Q: What does HSE06 give for a CuFePt(100) slab (space group Imm2) (thickness t = 6.7 Å)?
A: The work function is 4.3 eV.

Task: estimate the HISS result for a CoRhSi2Sr(100) slab (space group I-4m2) (thickness t = 4.0 Å).
Answer: work function 3.8 eV

Task: estimate the r2SCAN+SOC result for a Heusler HfPd2Sn(110) slab (thickness t = 11.5 Å).
Answer: work function 4.3 eV

Task: estimate the HSEsol result for Re substituting for Mo (site 2 of 4) in a sheet of TiMo4S8Se2 (1 in 8) (remark: doubtful).
Answer: work function 5.6 eV

Task: estimate the SOGGA result for an AlMn3V2(101) slab (space group P4/mmm) (thickness t = 8.2 Å) (remark: doubtful).
Answer: work function 3.7 eV

Q: What does HSE06 give for the (100) surface of NiCu2Si (space group I-4m2) (3.6 Å film)?
A: The work function is 4.4 eV.

Task: estimate the LDA result for a C2SV4Zn(11-20) slab (space group P-6m2) (thickness t = 6.0 Å).
Answer: work function 4.4 eV

Task: estimate the optPBE-vdW result for the (001) surface of Ba2NbO4 (space group I4/mmm) (6.6 Å film).
Answer: work function 2.4 eV

Q: What does LDA give for an Ag3Al(100) slab (space group C2/m) (thickness t = 10.0 Å)?
A: The work function is 4.6 eV.

Task: estimate the r2SCAN result for N substituting for S in a sheet of HfSn2S2Se4 (1 in 6).
Answer: work function 6.4 eV

Task: estimate the r2SCAN result for an iron thiochromite(001) slab (space group C2/m) (thickness t = 15.3 Å) (remark: doubtful: the result may have an error that comes from the set-up or the analysis).
Answer: work function 5.1 eV

Q: What does PBEsol give for a Ti2W3(0001) slab (space group R-3m) (thickness t = 4.6 Å)?
A: The work function is 3.6 eV.

Q: What does HSE06 give for an AlCuIrZr(110) slab (space group F-43m) (thickness t = 4.4 Å)?
A: The work function is 3.8 eV.

Task: estimate the r2SCAN result for the (11-20) surface of LaRu (space group P63/mmc) (7.3 Å film).
Answer: work function 3.1 eV

Task: estimate the HSE06 result for a CaCuMg(100) slab (space group Pbcm) (thickness t = 11.4 Å).
Answer: work function 2.8 eV

Q: What does r2SCAN give for a Hf4RuZn3(110) slab (space group P4/mmm) (thickness t = 4.6 Å)?
A: The work function is 4.2 eV.

Q: What does r2SCAN+rVV10 give for an In2Ir(101) slab (space group I4/mcm) (thickness t = 6.4 Å)?
A: The work function is 4.6 eV.

Task: estimate the r2SCAN result for an Al6CoGe2(10-10) slab (space group P-62m) (thickness t = 23.0 Å).
Answer: work function 4.0 eV

Task: estimate the r2SCAN result for a (001) film of SrNi2Ga2 (about 9 Å thick (on the ordered crystal's own axes), with Rh for the outermost Ni).
Answer: work function 3.5 eV

Q: What does r2SCAN give for a (10-10) surface slab of La3Ni2RhSn3 (film thickness ~13 Å, plane indexed on the ordered lattice)?
A: The work function is 2.7 eV.

Q: What does TM give for the (10-10) surface of WTiC2 (space group P31m) (14.8 Å film)?
A: The work function is 5.0 eV.

Q: What does HSE06 give for an AlCuIrTi(110) slab (space group F-43m) (thickness t = 8.5 Å)?
A: The work function is 4.3 eV.

Q: What does TASK give for an Au2La2Ni(001) slab (space group C2/m) (thickness t = 10.5 Å)?
A: The work function is 2.1 eV.

Q: What does BEEF-vdW give for the (10-10) surface of Mg4Rh2PtAu (space group R-3m) (6.4 Å film)?
A: The work function is 4.2 eV.

Q: What does HSE06 give for the (001) surface of CrRu3 (space group Pmmn) (13.8 Å film)?
A: The work function is 4.7 eV.

Task: estimate the r2SCAN result for a Ba4Ca3Sr2(001) slab (space group C2/m) (thickness t = 9.9 Å).
Answer: work function 2.3 eV

Task: estimate the r2SCAN result for a L12 Pt3Ti(311) slab (thickness t = 4.7 Å).
Answer: work function 4.9 eV
In the lab, Pt3Ti (Pm-3m) shows a work function of 5.02 eV (single crystal, (111) face, ultraviolet photoelectron spectroscopy).

Q: What does LDA give for a (001) surface slab of Au2Ni (thickness ≈ 13 Å, Cu substituted for the outermost Au)?
A: The work function is 4.9 eV.

Q: What does PBEsol give for a GaNbPd(110) slab (space group I4mm) (thickness t = 6.1 Å)?
A: The work function is 4.3 eV.

Task: estimate the vdW-DF3-opt1 result for a two-dimensional (2D) nanosheet of HfS2Se2Ta (remark: doubtful).
Answer: work function 5.1 eV

Task: estimate the LDA result for an AuGa(110) slab (space group Pnma) (thickness t = 7.8 Å).
Answer: work function 4.6 eV

Q: What does r2SCAN-L give for a GaRh2V(110) slab (space group P4/mmm) (thickness t = 7.9 Å)?
A: The work function is 4.6 eV.